Relaxed structures from a DFT study of Ni on Ge's site in GeO2 (P42/mnm)

They can include metastable forms and reference structures, such as a clean host or a free molecule. Learned potentials proposed many of the starting structures, and made any amorphous part.

A periodic cell (Ge31NiO64, charge +2), relaxed in DD-RSH-CAM with forces of up to 0.17 eV/Å left:
96
Lattice="0 8.8233 -5.7402 8.8233 0 -5.7402 -8.8233 0 -5.7402" pbc="T T T"
O 1 8.348 -15.976
O -1.306 7.483 -14.382
O 0.873 3.525 -12.928
O -0.825 5.256 -12.936
Ge -2.185 6.628 -12.925
Ge 2.177 6.642 -12.935
O -3.557 7.99 -12.926
O 0.827 8.014 -12.949
O 5.249 7.964 -12.927
O 2.902 2.899 -11.477
O -1.344 3.044 -11.491
Ge 0.006 4.398 -11.489
Ge 4.456 4.494 -11.478
O -3.031 5.767 -11.5
O 1.341 5.766 -11.498
O -5.735 7.456 -11.483
O -1.341 7.47 -11.494
O 3.038 7.467 -11.496
O 7.408 7.465 -11.513
Ge -0.001 8.821 -11.464
Ni 8.633 8.75 -11.534
O 1.324 0.662 -10.964
O -0.947 0.807 -10.052
Ge -2.231 2.206 -10.051
O 0.845 3.5 -10.052
O -3.523 3.565 -10.059
O 5.223 3.569 -10.06
O -5.183 5.226 -10.062
O -0.836 5.245 -10.051
O 3.539 5.252 -10.062
Ge -6.434 6.485 -10.066
Ge -2.19 6.62 -10.069
Ge 2.184 6.623 -10.054
O -3.559 7.971 -10.05
Ge 6.598 6.633 -10.044
O 0.85 7.979 -10.04
O 5.248 7.971 -10.048
Ge 2.247 2.23 -9.921
O -5.708 3.099 -8.692
O -7.473 5.815 -8.666
Ge -0.1 0.129 -8.553
O -3.087 1.369 -8.598
O 1.326 1.392 -8.55
O -1.362 3.043 -8.603
O 3.067 3.079 -8.562
Ge -4.34 4.417 -8.608
Ge -0.009 4.401 -8.607
Ge 4.417 4.439 -8.614
O -3.05 5.756 -8.623
O 1.35 5.76 -8.613
O 5.777 5.788 -8.616
O -5.771 7.463 -8.643
O -1.37 7.464 -8.635
O 3.031 7.473 -8.604
Ge -0.017 8.819 -8.612
Ge 4.399 8.821 -8.615
Ge -6.498 2.312 -7.326
O 3.549 0.847 -7.181
O -5.305 0.855 -7.17
Ge -2.236 2.223 -7.164
Ge 6.606 2.217 -7.176
O 0.851 3.579 -7.159
O 5.281 3.57 -7.198
O -5.28 5.232 -7.181
O -0.857 5.27 -7.177
O 3.574 5.266 -7.173
Ge -2.212 6.619 -7.211
Ge 2.198 6.613 -7.175
O 0.759 7.968 -7.166
O -0.896 0.884 -7.129
Ge 2.208 2.218 -7.134
O -3.594 3.552 -7.148
O 5.746 1.368 -5.754
Ge 4.466 4.391 -5.772
O -3.054 5.787 -5.752
Ge -4.395 0.009 -5.737
Ge 4.4 0.004 -5.75
O -3.078 1.366 -5.731
O 1.343 1.358 -5.736
O -1.378 3.072 -5.733
O 3.072 3.062 -5.738
Ge -0.02 4.416 -5.741
O 1.364 5.807 -5.711
O 3.548 0.846 -4.311
O -5.25 0.871 -4.274
O -0.847 0.857 -4.3
Ge -2.209 2.21 -4.304
Ge 2.202 2.196 -4.343
O 0.855 3.573 -4.313
O -0.861 5.281 -4.317
Ge -4.391 0.009 -2.867
O -3.053 1.363 -2.872
O 1.381 1.381 -2.861
O -1.356 3.058 -2.878
Ge -0.014 4.407 -2.891
O -0.863 0.851 -1.443

A periodic cell (Ge31NiO64, charge +2), relaxed in DD-RSH-CAM with forces of up to 0.26 eV/Å left:
96
Lattice="0 8.8233 -5.7402 8.8233 0 -5.7402 -8.8233 0 -5.7402" pbc="T T T"
O 1.045 8.274 -15.828
O -1.316 7.488 -14.382
O 0.824 8.025 -12.951
O 0.859 3.526 -12.942
O -0.828 5.266 -12.938
Ge -2.177 6.63 -12.931
Ge 2.173 6.648 -12.937
O -3.556 7.987 -12.927
O 5.247 7.964 -12.93
O 2.855 2.87 -11.472
O -1.337 3.057 -11.491
Ge -4.32 4.368 -11.498
Ge -0.005 4.402 -11.491
Ge 4.428 4.505 -11.485
O 5.719 5.748 -11.49
O -3.025 5.764 -11.497
O 1.329 5.772 -11.499
O -5.718 7.426 -11.497
O -1.342 7.473 -11.495
O 3.034 7.469 -11.497
Ni 8.514 8.805 -11.529
O 5.196 3.553 -10.079
O -5.182 5.219 -10.066
O 3.517 5.234 -10.058
Ge -6.45 6.475 -10.069
Ge -2.183 6.621 -10.064
Ge 2.174 6.634 -10.061
Ge 6.59 6.619 -10.056
O -3.552 7.971 -10.051
O 0.832 8.003 -10.051
Ge -2.205 2.207 -10.033
O 0.837 3.508 -10.038
O -3.517 3.559 -10.046
O -0.835 5.258 -10.047
O 5.246 7.974 -10.045
O -0.903 0.929 -9.933
Ge 2.252 2.277 -9.884
O -5.719 3.092 -8.692
O 7.435 3.106 -8.656
O -7.477 5.813 -8.67
O -3.109 1.387 -8.583
O 5.747 1.376 -8.634
O -1.397 3.094 -8.573
Ge -4.351 4.418 -8.607
Ge -0.023 4.402 -8.596
Ge 4.449 4.423 -8.626
O -3.048 5.763 -8.618
O 1.36 5.754 -8.611
O 5.776 5.777 -8.622
O -5.764 7.459 -8.646
O -1.347 7.474 -8.612
O 3.06 7.452 -8.614
Ge -0.118 0.15 -8.533
O 1.349 1.416 -8.534
O 3.089 3.095 -8.544
Ge -6.521 2.313 -7.332
O 0.846 7.934 -7.272
O -5.336 0.836 -7.168
O 3.559 0.852 -7.173
Ge -2.252 2.236 -7.161
Ge 6.637 2.211 -7.201
O 0.858 3.584 -7.154
O 5.301 3.559 -7.198
O -5.312 5.229 -7.191
O 3.617 5.235 -7.172
O -0.85 5.28 -7.178
Ge 2.313 6.513 -7.199
Ge -2.236 6.603 -7.185
O -0.9 0.9 -7.109
Ge 2.221 2.221 -7.123
O -3.635 3.546 -7.147
O 5.785 1.353 -5.751
O -1.466 7.377 -5.757
Ge -4.39 0.008 -5.742
Ge -0.001 0.004 -5.743
Ge 4.42 0.011 -5.746
O -3.097 1.374 -5.741
O 1.351 1.364 -5.735
O -1.401 3.093 -5.742
O 3.088 3.062 -5.736
Ge -0.024 4.417 -5.745
O 1.375 5.804 -5.741
O -7.335 0.433 -5.082
O -0.876 0.889 -4.361
O 3.55 0.85 -4.313
O -5.252 0.874 -4.278
Ge -2.239 2.233 -4.32
Ge 2.211 2.199 -4.345
O 0.861 3.57 -4.319
O -0.852 5.279 -4.323
Ge -4.389 0.01 -2.866
Ge 4.407 0.005 -2.877
Ge -0.092 0.079 -2.947
O 1.38 1.36 -2.867
Ge -0.025 4.41 -2.902
O -0.857 0.948 -1.572

A periodic cell (Ge31NiO64, charge +1, net moment 3 μB), relaxed in DD-RSH-CAM with forces of up to 0.17 eV/Å left:
96
Lattice="0 8.8233 -5.7402 8.8233 0 -5.7402 -8.8233 0 -5.7402" pbc="T T T"
Ni -0.003 8.82 -17.214
O 0.844 7.973 -15.772
Ge -0.004 8.821 -14.358
Ge -0.003 4.409 -14.343
O 1.348 5.758 -14.342
O -1.381 7.443 -14.344
O 3.059 7.469 -14.342
Ge -4.415 8.82 -14.343
Ge 4.408 8.82 -14.344
O 0.867 3.538 -12.896
O -0.845 5.252 -12.908
Ge -2.201 6.623 -12.893
Ge 2.2 6.617 -12.912
O -3.571 7.978 -12.908
O 0.847 7.97 -12.912
O 5.279 7.95 -12.896
O 1.394 1.394 -11.473
O -1.343 3.044 -11.473
O 3.068 3.069 -11.473
Ge -4.415 4.409 -11.473
Ge -0.003 4.415 -11.473
Ge 4.408 4.409 -11.473
O 5.748 5.749 -11.473
O -3.05 5.773 -11.473
O 1.354 5.76 -11.473
O 7.423 7.423 -11.473
O -5.78 7.48 -11.474
O -1.354 7.469 -11.473
O 3.057 7.463 -11.474
Ge -4.408 8.821 -11.473
Ge -0.003 8.82 -11.473
Ge 4.402 8.82 -11.473
O 0.866 3.538 -10.051
O -5.27 5.263 -10.05
Ge -2.201 6.623 -10.053
O 5.279 7.951 -10.051
O -0.852 0.846 -10.031
Ge -2.198 2.192 -10.039
Ge 2.275 2.276 -9.969
O -3.56 3.554 -10.05
O 5.257 3.56 -10.03
O -0.845 5.253 -10.039
O 3.561 5.256 -10.03
Ge 6.541 6.541 -9.968
Ge -6.631 6.625 -10.04
Ge 2.2 6.617 -10.035
O -3.571 7.978 -10.038
O 0.848 7.969 -10.035
O -3.066 1.349 -8.601
O 5.758 1.348 -8.604
O 1.375 1.375 -8.603
O -5.747 3.076 -8.644
O -1.356 3.06 -8.601
O 3.076 3.076 -8.562
O 7.469 3.059 -8.605
Ge -4.415 4.409 -8.624
Ge -0.003 4.409 -8.603
Ge 4.409 4.408 -8.583
O -3.083 5.74 -8.644
O 5.74 5.741 -8.562
O 1.349 5.757 -8.605
O -1.381 7.442 -8.603
O 3.06 7.468 -8.605
Ge -0.003 8.82 -8.589
O -0.854 0.848 -7.172
O 3.565 0.839 -7.168
O -5.285 0.866 -7.156
Ge -2.207 2.2 -7.171
Ge 2.194 2.194 -7.153
Ge 6.625 2.192 -7.166
Ge -6.548 2.276 -7.238
O -3.567 3.561 -7.176
O 0.839 3.564 -7.168
O 5.263 3.554 -7.157
O -5.263 5.257 -7.177
O -0.873 5.279 -7.156
O 3.554 5.263 -7.157
Ge -2.282 6.541 -7.238
Ge 2.192 6.625 -7.168
O 0.845 7.971 -7.176
O 1.348 1.348 -5.733
O 5.773 1.337 -5.733
O -3.063 1.355 -5.733
O 3.044 3.044 -5.733
O -1.361 3.057 -5.733
Ge -0.004 4.402 -5.733
O 1.337 5.773 -5.733
O -0.854 0.848 -4.295
O 3.565 0.839 -4.298
O -5.285 0.867 -4.311
Ge -2.206 2.2 -4.295
Ge 2.194 2.194 -4.314
O 0.839 3.565 -4.298
O -0.873 5.279 -4.311
O 1.375 1.375 -2.863
O -0.851 0.844 -1.434

A periodic cell (Ge31NiO64, charge -2, net moment 2 μB), relaxed in DD-RSH-CAM with forces of up to 0.12 eV/Å left:
96
Lattice="0 8.8233 -5.7402 8.8233 0 -5.7402 -8.8233 0 -5.7402" pbc="T T T"
O 0.891 7.933 -15.666
O -1.371 7.454 -14.344
O 0.844 3.569 -12.92
O -0.857 5.262 -12.913
Ge -2.208 6.616 -12.924
Ge 2.205 6.619 -12.914
O -3.563 7.968 -12.913
O 0.85 7.973 -12.901
O 5.255 7.979 -12.92
O -1.352 3.053 -11.482
Ge -0.009 4.399 -11.481
O -3.057 5.768 -11.482
O 1.355 5.761 -11.482
O -5.772 7.473 -11.481
O -1.363 7.462 -11.482
O 3.062 7.469 -11.482
Ge -4.426 8.816 -11.482
Ge 2.209 2.21 -10.06
O -0.857 5.262 -10.051
Ge 2.205 6.619 -10.051
Ge 6.613 6.615 -10.06
O -3.563 7.968 -10.051
O 0.85 7.974 -10.062
Ge -2.169 2.169 -10.031
O -3.558 3.558 -10.049
O 0.844 3.569 -10.043
O 5.263 3.56 -10.042
O -5.267 5.268 -10.049
O 3.559 5.265 -10.042
Ge -2.209 6.616 -10.04
Ge -6.656 6.656 -10.031
O 5.255 7.979 -10.043
O -0.892 0.893 -9.926
Ge -0.001 0.001 -8.635
O -3.089 1.372 -8.591
O 1.37 1.372 -8.604
O 5.735 1.372 -8.633
O -5.761 3.064 -8.609
O -1.372 3.089 -8.591
O 3.062 3.064 -8.614
O 7.451 3.088 -8.633
Ge -4.412 4.412 -8.617
Ge 0 4.413 -8.612
Ge 4.411 4.413 -8.607
O -7.453 5.736 -8.591
O 1.371 5.737 -8.633
O -3.064 5.761 -8.609
O 5.76 5.761 -8.614
O -5.736 7.454 -8.591
O -1.371 7.454 -8.62
O 3.087 7.453 -8.633
O 0.891 7.933 -7.297
O -5.256 0.846 -7.18
O -0.851 0.852 -7.161
O 3.562 0.858 -7.173
Ge -6.615 2.211 -7.163
Ge -2.206 2.206 -7.174
Ge 2.207 2.209 -7.183
Ge 6.654 2.169 -7.191
O -3.56 3.56 -7.181
O 0.856 3.563 -7.173
O 5.265 3.558 -7.175
O -5.265 5.265 -7.182
O -0.845 5.257 -7.18
O 3.557 5.267 -7.175
Ge -2.21 6.615 -7.163
Ge 2.168 6.656 -7.192
Ge -0.001 0.001 -5.742
Ge 4.425 0.009 -5.742
O -7.394 1.43 -5.742
O -3.064 1.356 -5.742
O 1.361 1.363 -5.742
O 5.771 1.353 -5.741
O -5.729 3.096 -5.741
O -1.356 3.064 -5.742
O 3.056 3.058 -5.742
Ge -4.412 4.413 -5.742
Ge 0.008 4.427 -5.742
Ge 4.411 4.413 -5.741
O -3.096 5.729 -5.741
O 1.351 5.772 -5.741
O -1.43 7.395 -5.742
O -5.256 0.846 -4.303
O -0.851 0.852 -4.322
O 3.562 0.857 -4.311
Ge -2.206 2.206 -4.311
Ge 2.207 2.209 -4.3
O 0.855 3.563 -4.31
O -0.846 5.256 -4.304
Ge -4.412 0.001 -2.871
Ge 4.411 0.001 -2.871
O 1.37 1.372 -2.88
Ge -0.001 4.413 -2.872
Ge -0.001 0.001 -2.849
O -0.892 0.893 -1.557
Ni -0.001 0.001 -0.002

A periodic cell (Ge31NiO64, charge +2), relaxed in HSE06 with forces of up to 0.26 eV/Å left:
96
Lattice="0 8.8233 -5.7402 8.8233 0 -5.7402 -8.8233 0 -5.7402" pbc="T T T"
O 1.035 8.338 -15.967
O -1.294 7.48 -14.387
O 0.87 3.518 -12.926
O -0.833 5.261 -12.933
Ge -2.185 6.628 -12.926
Ge 2.176 6.642 -12.933
O -3.548 7.989 -12.927
O 0.833 8.012 -12.948
O 5.248 7.957 -12.926
O 2.917 2.918 -11.476
O -1.343 3.048 -11.489
Ge 0.003 4.399 -11.487
Ge 4.44 4.483 -11.478
O -3.038 5.765 -11.499
O 1.335 5.763 -11.499
O -5.729 7.455 -11.487
O -1.338 7.473 -11.495
O 3.042 7.469 -11.496
O 7.411 7.464 -11.511
Ni 8.651 8.749 -11.53
O 1.372 0.65 -10.974
O -0.933 0.815 -10.054
Ge -2.23 2.207 -10.054
O 0.842 3.493 -10.055
O -3.525 3.565 -10.058
O 5.224 3.56 -10.059
O -5.196 5.23 -10.06
O -0.843 5.249 -10.052
O 3.53 5.252 -10.061
Ge -6.45 6.501 -10.067
Ge -2.191 6.618 -10.067
Ge 2.183 6.623 -10.055
Ge 6.598 6.63 -10.046
O -3.557 7.963 -10.05
O 0.854 7.976 -10.044
O 5.251 7.967 -10.047
Ge 2.247 2.234 -9.925
O -5.712 3.097 -8.69
O -7.491 5.823 -8.668
Ge -0.092 0.126 -8.553
O -3.089 1.366 -8.602
O 1.323 1.391 -8.55
O -1.358 3.043 -8.603
O 3.069 3.087 -8.564
Ge -4.35 4.418 -8.61
Ge -0.009 4.401 -8.608
Ge 4.416 4.439 -8.612
O -3.054 5.754 -8.622
O 1.346 5.754 -8.615
O 5.77 5.785 -8.616
O -5.776 7.477 -8.642
O -1.369 7.474 -8.632
O 3.033 7.476 -8.606
Ge -0.012 8.822 -8.617
Ge 4.397 8.819 -8.616
Ge -6.504 2.306 -7.317
O -5.311 0.853 -7.166
O 3.546 0.852 -7.179
Ge -2.236 2.222 -7.163
Ge 6.609 2.214 -7.175
O -3.601 3.545 -7.15
O 0.856 3.579 -7.157
O 5.283 3.567 -7.197
O -5.296 5.235 -7.184
O -0.861 5.271 -7.181
O 3.562 5.272 -7.172
Ge -2.212 6.617 -7.21
Ge 2.197 6.612 -7.177
O 0.771 7.96 -7.177
O -0.899 0.882 -7.129
Ge 2.211 2.221 -7.135
O 5.748 1.358 -5.753
Ge 4.461 4.395 -5.771
O -3.062 5.779 -5.752
Ge -4.394 0.007 -5.735
Ge -0.001 -0.001 -5.723
Ge 4.4 0.001 -5.748
O -3.078 1.362 -5.732
O 1.339 1.357 -5.738
O -1.376 3.076 -5.735
O 3.076 3.066 -5.737
Ge -0.021 4.42 -5.74
O 1.345 5.815 -5.709
O -5.242 0.879 -4.273
O -0.85 0.864 -4.301
O 3.544 0.85 -4.31
Ge -2.21 2.21 -4.303
Ge 2.2 2.198 -4.341
O 0.861 3.573 -4.312
O -0.87 5.279 -4.317
Ge -4.391 0.007 -2.865
O -3.051 1.354 -2.868
O 1.375 1.374 -2.859
O -1.352 3.061 -2.876
Ge -0.015 4.41 -2.891
O -0.847 0.866 -1.445

A periodic cell (Ge31NiO64, charge +1, net moment 5 μB), relaxed in HSE06:
96
Lattice="0 8.8233 -5.7402 8.8233 0 -5.7402 -8.8233 0 -5.7402" pbc="T T T"
Ni -0.003 8.82 -17.214
O 0.865 7.952 -15.73
Ge -0.003 4.409 -14.343
O -1.374 7.449 -14.34
Ge -4.415 8.82 -14.344
Ge -0.004 8.821 -14.347
Ge 4.408 8.82 -14.344
O 0.859 3.522 -12.893
O -0.848 5.255 -12.909
Ge -2.2 6.623 -12.894
Ge 2.202 6.615 -12.908
O -3.568 7.975 -12.909
O 0.85 7.966 -12.906
O 5.295 7.958 -12.893
O 1.36 1.36 -11.473
O -1.343 3.048 -11.473
O 3.057 3.057 -11.473
Ge -4.415 4.409 -11.473
Ge -0.008 4.411 -11.473
Ge 4.408 4.409 -11.473
O -3.054 5.769 -11.473
O 1.352 5.751 -11.474
O 5.76 5.76 -11.473
O -5.775 7.481 -11.474
O -1.352 7.472 -11.473
O 3.066 7.465 -11.474
O 7.457 7.457 -11.473
Ge -4.412 8.816 -11.473
Ge -0.003 8.82 -11.473
O 0.858 3.523 -10.053
Ge -2.2 6.623 -10.053
O 5.294 7.958 -10.053
O -0.872 0.866 -9.989
Ge -2.202 2.195 -10.034
Ge 2.263 2.264 -9.976
O -3.558 3.552 -10.048
O 5.258 3.559 -10.036
O -5.271 5.265 -10.048
O -0.849 5.255 -10.038
O 3.559 5.258 -10.037
Ge -6.627 6.621 -10.035
Ge 2.202 6.614 -10.039
Ge 6.552 6.554 -9.976
O -3.568 7.975 -10.038
O 0.851 7.966 -10.042
O -3.084 1.357 -8.593
O 1.368 1.368 -8.6
O 5.74 1.356 -8.613
O -5.748 3.075 -8.639
O -1.363 3.078 -8.593
O 3.075 3.075 -8.568
O 7.461 3.077 -8.613
Ge -4.415 4.408 -8.619
Ge -0.003 4.409 -8.603
Ge 4.408 4.409 -8.587
O -7.468 5.74 -8.594
O -3.082 5.742 -8.639
O 1.357 5.739 -8.613
O 5.742 5.742 -8.568
O -1.374 7.449 -8.607
O -5.747 7.461 -8.594
O 3.078 7.46 -8.613
Ge -0.002 8.819 -8.6
O 3.562 0.842 -7.169
O -5.301 0.858 -7.154
O -0.857 0.851 -7.165
Ge -2.209 2.203 -7.167
Ge 2.194 2.194 -7.153
Ge 6.621 2.196 -7.171
Ge -6.559 2.263 -7.23
O -3.565 3.559 -7.17
O 0.842 3.562 -7.169
O 5.265 3.552 -7.158
O -5.265 5.258 -7.17
O -0.865 5.294 -7.154
O 3.552 5.265 -7.158
Ge -2.27 6.553 -7.231
Ge 2.195 6.622 -7.172
O 0.865 7.952 -7.218
Ge 4.406 0.002 -5.733
O 1.345 1.345 -5.733
O 5.769 1.337 -5.733
O -3.072 1.353 -5.733
O 3.048 3.048 -5.733
O -1.359 3.066 -5.733
Ge 0.001 4.406 -5.734
O 1.336 5.769 -5.733
O 3.562 0.842 -4.298
O -5.301 0.859 -4.313
O -0.857 0.851 -4.301
Ge -2.209 2.202 -4.299
Ge 2.194 2.194 -4.313
O 0.842 3.562 -4.298
O -0.866 5.295 -4.313
O 1.367 1.368 -2.866
O -0.872 0.865 -1.476

A periodic cell (Ge31NiO64, charge +1, net moment 1 μB), relaxed in HSE06 with forces of up to 0.20 eV/Å left:
96
Lattice="0 8.8233 -5.7402 8.8233 0 -5.7402 -8.8233 0 -5.7402" pbc="T T T"
O 0.85 7.985 -15.793
O 1.343 5.776 -14.351
Ge -0.006 8.818 -14.352
Ge 0 4.417 -14.338
O -1.368 7.455 -14.343
O 3.063 7.468 -14.344
O 0.856 3.556 -12.909
O -0.855 5.265 -12.909
Ge -2.208 6.616 -12.892
Ge 2.2 6.62 -12.908
O -3.558 7.968 -12.909
O 0.847 7.966 -12.914
O 5.297 7.96 -12.894
Ni 0.049 0.049 -11.473
O 1.334 1.334 -11.474
O 3.03 3.03 -11.473
O -1.354 3.065 -11.473
Ge 0.002 4.412 -11.473
Ge 4.394 4.394 -11.473
O -3.064 5.76 -11.473
O 1.352 5.763 -11.473
O 5.785 5.785 -11.473
O -5.758 7.47 -11.473
O -1.352 7.471 -11.473
O 3.064 7.469 -11.473
O 7.53 7.53 -11.473
Ge -0.004 8.819 -11.473
O -0.838 0.85 -10.053
Ge -2.207 6.616 -10.055
O 5.296 7.96 -10.052
Ge -2.21 2.212 -10.048
Ge 2.198 2.198 -10.022
O -3.57 3.546 -10.042
O 0.855 3.555 -10.037
O 5.259 3.556 -10.041
O -5.278 5.254 -10.042
O -0.855 5.265 -10.038
O 3.556 5.259 -10.041
Ge -6.611 6.614 -10.048
Ge 2.2 6.62 -10.039
Ge 6.561 6.562 -9.972
O -3.558 7.968 -10.038
O 0.847 7.966 -10.033
Ge -4.407 0 -8.598
O -3.048 1.344 -8.61
O 1.349 1.348 -8.596
O -5.773 3.05 -8.611
O -1.356 3.064 -8.604
O 3.05 3.05 -8.596
O 7.469 3.063 -8.602
Ge -4.434 4.389 -8.611
Ge 0 4.416 -8.609
Ge 4.389 4.389 -8.596
O -3.084 5.739 -8.635
O 5.739 5.739 -8.572
O 1.344 5.776 -8.596
O -1.368 7.455 -8.604
O 3.063 7.468 -8.602
Ge -0.005 8.818 -8.595
O -0.857 0.847 -7.174
O 3.565 0.842 -7.171
O -5.268 0.855 -7.169
Ge -6.625 2.198 -7.185
Ge -2.203 2.2 -7.168
Ge 2.198 2.198 -7.162
Ge 6.613 2.212 -7.158
O 5.254 3.546 -7.165
O -3.565 3.556 -7.165
O 0.842 3.565 -7.171
O -5.268 5.258 -7.166
O -0.863 5.296 -7.155
O 3.545 5.254 -7.165
Ge -2.261 6.561 -7.235
Ge 2.212 6.614 -7.159
O 0.85 7.985 -7.154
Ge -4.412 0.002 -5.733
Ge 4.404 0.001 -5.733
O 1.345 1.345 -5.733
O 5.764 1.343 -5.733
O -3.06 1.352 -5.733
O 3.05 3.05 -5.733
O -1.355 3.064 -5.733
Ge 0.001 4.404 -5.734
Ge 4.405 4.405 -5.733
O 1.343 5.764 -5.733
O -0.857 0.847 -4.293
O 3.565 0.842 -4.295
O -5.268 0.855 -4.297
Ge -2.203 2.2 -4.299
Ge 2.198 2.198 -4.305
O 0.842 3.565 -4.295
O -0.864 5.297 -4.313
Ge -4.407 0 -2.869
O -3.047 1.344 -2.856
O 1.348 1.349 -2.871
O -0.839 0.85 -1.413

A periodic cell (Ge31NiO64, charge -1, net moment 3 μB), relaxed in HSE06 with forces of up to 0.28 eV/Å left:
96
Lattice="0 8.8233 -5.7402 8.8233 0 -5.7402 -8.8233 0 -5.7402" pbc="T T T"
O 0.874 7.955 -15.725
O -1.358 7.467 -14.347
O 0.852 3.563 -12.919
O -0.854 5.267 -12.918
Ge -2.205 6.62 -12.922
Ge 2.209 6.621 -12.915
O -3.558 7.971 -12.918
O 0.856 7.972 -12.911
O 5.266 7.976 -12.92
O -1.346 3.062 -11.484
Ge -0.005 4.409 -11.482
O -3.058 5.768 -11.484
O 1.353 5.761 -11.485
O -5.764 7.48 -11.484
O -1.354 7.472 -11.484
O 3.067 7.476 -11.484
Ge -4.417 8.821 -11.484
O -3.553 3.558 -10.05
Ge 2.208 6.62 -10.054
Ge 6.621 6.624 -10.053
O 0.856 7.972 -10.057
O -0.871 0.876 -9.985
Ge -2.182 2.188 -10.045
Ge 2.205 2.207 -10.048
O 0.853 3.562 -10.049
O 5.267 3.562 -10.047
O -5.267 5.273 -10.05
O -0.855 5.269 -10.049
O 3.559 5.27 -10.047
Ge -6.638 6.644 -10.046
Ge -2.205 6.62 -10.046
O -3.558 7.971 -10.05
O 5.266 7.976 -10.048
Ge 0.001 0.004 -8.624
O -3.074 1.365 -8.603
O 1.36 1.362 -8.605
O 5.751 1.366 -8.625
O -5.759 3.067 -8.613
O -1.359 3.079 -8.603
O 3.066 3.068 -8.615
O 7.463 3.078 -8.624
Ge -4.41 4.415 -8.619
Ge 0.002 4.415 -8.614
Ge 4.413 4.416 -8.609
O -7.461 5.753 -8.603
O -3.061 5.765 -8.611
O 1.364 5.753 -8.624
O 5.763 5.765 -8.616
O -5.747 7.466 -8.604
O -1.358 7.468 -8.621
O 3.076 7.466 -8.624
O -5.263 0.855 -7.179
O -0.854 0.859 -7.171
O 3.561 0.86 -7.177
Ge -6.618 2.208 -7.178
Ge -2.205 2.211 -7.175
Ge 2.208 2.211 -7.183
Ge 6.641 2.187 -7.181
O -3.557 3.561 -7.181
O 0.858 3.563 -7.177
O 5.27 3.559 -7.177
O -5.264 5.269 -7.181
O -0.849 5.269 -7.18
O 3.557 5.273 -7.178
Ge -2.202 6.623 -7.176
Ge 2.185 6.644 -7.182
O 0.874 7.955 -7.243
Ge 0.002 0.004 -5.744
Ge 4.42 0.01 -5.744
O -7.441 1.385 -5.743
O -3.064 1.355 -5.745
O 1.357 1.359 -5.744
O 5.768 1.351 -5.743
O -5.75 3.076 -5.743
O -1.35 3.07 -5.745
O 3.061 3.063 -5.745
Ge -4.411 4.415 -5.744
Ge 0.007 4.422 -5.744
Ge 4.413 4.416 -5.743
O -3.072 5.753 -5.744
O 1.349 5.769 -5.744
O -1.377 7.449 -5.744
O -5.262 0.855 -4.309
O -0.853 0.859 -4.317
O 3.561 0.86 -4.31
Ge -2.205 2.211 -4.314
Ge 2.209 2.211 -4.306
O 0.858 3.563 -4.311
O -0.85 5.268 -4.309
Ge -4.41 0.005 -2.873
Ge 0.002 0.004 -2.864
Ge 4.413 0.004 -2.873
O 1.361 1.363 -2.882
Ge 0.002 4.415 -2.875
O -0.871 0.877 -1.503
Ni 0.002 0.004 -0.003

A periodic cell (Ge31NiO64, charge -1, net moment 1 μB), relaxed in HSE06:
96
Lattice="0 8.8233 -5.7402 8.8233 0 -5.7402 -8.8233 0 -5.7402" pbc="T T T"
O 0.855 7.974 -15.783
O -1.357 7.468 -14.355
O 0.86 3.579 -12.923
O -0.856 5.27 -12.918
Ge -2.204 6.622 -12.924
Ge 2.206 6.623 -12.922
O -3.556 7.97 -12.918
O 0.854 7.975 -12.922
O 5.25 7.969 -12.923
O -1.349 3.067 -11.484
Ge 0.001 4.413 -11.484
O -3.057 5.769 -11.484
O 1.351 5.771 -11.484
O -5.759 7.477 -11.484
O -1.351 7.475 -11.484
O 3.057 7.478 -11.485
Ge -2.182 2.188 -10.052
Ge 2.211 2.214 -10.064
O -3.553 3.558 -10.051
O -5.268 5.274 -10.052
O -0.856 5.27 -10.05
Ge -6.638 6.644 -10.054
Ge 6.615 6.617 -10.063
O -0.855 0.86 -10.038
O 0.86 3.579 -10.045
O 5.272 3.557 -10.04
O 3.555 5.274 -10.04
Ge -2.204 6.622 -10.044
Ge 2.207 6.622 -10.047
O -3.556 7.97 -10.05
O 0.855 7.974 -10.047
O 5.25 7.969 -10.045
Ge 0 0.005 -8.639
O -3.057 1.353 -8.614
O 1.361 1.363 -8.615
O -5.76 3.066 -8.612
O -1.348 3.063 -8.614
O 3.064 3.066 -8.616
Ge -4.41 4.416 -8.619
Ge 0.001 4.416 -8.614
Ge 4.413 4.415 -8.608
O -7.475 5.771 -8.616
O -3.061 5.765 -8.612
O 1.351 5.769 -8.614
O 5.762 5.765 -8.616
O -5.765 7.48 -8.616
O -1.357 7.468 -8.613
O 3.06 7.479 -8.614
O -5.247 0.862 -7.183
O -0.851 0.857 -7.181
O 3.559 0.861 -7.178
Ge -6.612 2.214 -7.164
Ge -2.203 2.209 -7.181
Ge 2.207 2.209 -7.183
Ge 6.642 2.187 -7.174
O -3.552 3.558 -7.187
O 0.859 3.561 -7.178
O 5.271 3.558 -7.176
O -5.269 5.274 -7.188
O -0.857 5.253 -7.182
O 3.556 5.273 -7.176
Ge -2.208 6.617 -7.165
Ge 2.185 6.644 -7.176
O 0.858 7.971 -7.189
Ge -4.413 0.003 -5.744
Ge 0.002 0.004 -5.744
Ge 4.415 0.005 -5.744
O -7.41 1.415 -5.744
O -3.054 1.353 -5.743
O 1.354 1.356 -5.744
O 5.762 1.354 -5.743
O -5.728 3.098 -5.744
O -1.348 3.06 -5.743
O 3.06 3.062 -5.744
Ge -4.41 4.416 -5.744
Ge 0.003 4.418 -5.744
Ge 4.413 4.416 -5.744
O -3.092 5.734 -5.744
O 1.352 5.765 -5.744
O -1.41 7.415 -5.744
O -5.247 0.863 -4.305
O -0.851 0.856 -4.306
O 3.559 0.861 -4.31
Ge -2.203 2.208 -4.306
Ge 2.207 2.209 -4.304
O 0.859 3.561 -4.309
O -0.857 5.252 -4.305
Ge -4.41 0.004 -2.874
Ge 4.413 0.004 -2.874
O -3.055 1.351 -2.872
O 1.361 1.363 -2.872
O -1.346 3.06 -2.872
Ge 0.002 4.416 -2.874
Ge 0.003 0.003 -2.849
O -0.851 0.857 -1.445
Ni 0.001 0.004 -0.004
